DFT results

LiCrH₂ in C2/m
functional: r2SCAN meta-GGA
volume: 9 Å³/atom

FeF₃ in Cmmm
functional: r²SCAN+U
volume: 15 Å³/atom
measured: FeF3 (R-3c): volume 12.98 Å³/atom (diffraction)

Ti₇B₁₀C₂ in P6̄m2
functional: DFT (PBE)
volume: 9 Å³/atom

CuAuI4 in P42/mcm
functional: r²SCAN+rVV10
calculated band gap: 0.0 eV

ZrNi₃Be₂ in P6̄2m
functional: r2SCAN meta-GGA
formation energy: -0.4 eV/atom

LaRh3In3 in I4/mmm
functional: r2SCAN meta-GGA
calculated band gap: 0.0 eV

KTi₂VO₆ in P1̄
functional: r²SCAN+rVV10
bulk modulus: 74 GPa

CaLaF5 in I41md
functional: r2SCAN meta-GGA
density: 5.01 g/cm³
cohesive energy: 5.80 eV/atom